When Al3GaPBi2Sb [Cm] is calculated with PBEsol, the density is 5.379 g/cm³, the mean distance to the nearest neighbour is 2.516 Å, the lattice constant a is 8.566 Å, the lattice constant b is 8.566 Å, the lattice constant c is 7.428 Å and the β of the conventional cell is 125.2 °. When monoclinic Ge4BiSb3Te10 [Pm] is calculated with PBE, the density is 6.005 g/cm³, the mean distance to the nearest neighbour is 2.868 Å, the lattice constant a is 9.778 Å, the lattice constant b is 6.021 Å, the lattice constant c is 10.06 Å and the β of the conventional cell is 91.85 °. We ran PBE on orthorhombic calcium tin oxide Ca2SnO4 [Pbam] and found that its density is 4.623 g/cm³, its mean distance to the nearest neighbour is 2.183 Å, its lattice constant a is 5.803 Å, its lattice constant b is 9.837 Å, its lattice constant c is 3.308 Å and its mean distance from Sn to its 6 nearest neighbours is 2.136 Å. As measured, Ca2SnO4 (Pbam) has a = 5.75, b = 9.699, c = 3.266 Å (orthorhombic Pb2PtO4-type, powder XRD, on the paper's own axes). We ran PBE on Co3Fe3P4 [Pmm2] and found that its density is 6.631 g/cm³, its mean distance to the nearest neighbour is 2.205 Å, its lattice constant a is 3.151 Å, its lattice constant b is 6.255 Å, its lattice constant c is 5.950 Å and its mean distance from Fe to its 4 nearest neighbours is 2.234 Å. When In [I4/mmm] is calculated with PBE, the density is 6.938 g/cm³ and the mean distance to the nearest neighbour is 3.360 Å. Measurements on In (I4/mmm) find a density of 7.31 g/cm³ (A6, 298 K). When Hg2ZnCdTe4 [I-42m] is calculated with PBEsol, the density is 6.912 g/cm³, the mean distance to the nearest neighbour is 2.706 Å, the lattice constant a is 6.403 Å, the lattice constant c is 12.77 Å, the mean distance from Zn to its 4 nearest neighbours is 2.639 Å and the mean distance from Cd to its 4 nearest neighbours is 2.819 Å. We ran r²SCAN on triclinic Zn2Ag4Si2S7O [P1] and found that its density is 4.434 g/cm³, its mean distance to the nearest neighbour is 2.155 Å, its lattice constant a is 6.361 Å, its lattice constant b is 6.401 Å, its lattice constant c is 7.902 Å and its mean distance from O to its nearest neighbour is 1.615 Å. When rhombohedral scandium aluminum oxide ScAlO3 [R3c] is calculated with PBE, the density is 3.963 g/cm³, the mean distance to the nearest neighbour is 1.928 Å, the lattice constant a is 5.111 Å, the lattice constant c is 13.32 Å and the mean distance from Sc to its 6 nearest neighbours is 2.142 Å. In the lab, ScAlO3 (perovskite, Pnma) shows a density of 4.28 g/cm³.